Computed values

compound  space group  method  shear modulus [GPa]  Young's modulus [GPa]  Poisson ratio  density [g/cm³]  hydrostatic bulk modulus [GPa]  universal anisotropy index  lab value
Y3MgRu2  P4/mmm  DFT (r2SCAN)  34.3  88.2  0.28  6.04  64.7  0.61  -
Ba3Fe2RuO9  P-3m1  r²SCAN+U  69.4  179  0.29  6.52  142  1.0  -
Ba7Ga4As9  Pmmn  r²SCAN+rVV10  22.2  56.9  0.28  5.42  42.5  0.63  density 5.4 g/cm³ (orthorhombic, single crystal, calculated from X-ray cell)
InSbS  Cm  r²SCAN+rVV10  20.4  51.3  0.25  5.36  31.8  1.2  -
Bi2Fe4O9  Pbam  r²SCAN+U  45.3  116  0.28  6.36  87.0  0.52  density 6530 kg/m³, or 6.53 g/cm³, bulk modulus 74 GPa (X-ray diffraction in a diamond anvil cell)
LiV(PO4)F  P-1  r²SCAN+U  54.5  136  0.24  3.27  85.6  0.68  -
Sc5In4Al  P4/mmm  DFT (r2SCAN)  44.2  111  0.25  5.45  73.9  0.88  -
V4Au2CN  P-3m1  DFT (r2SCAN)  88.1  229  0.30  10.5  193  0.15  -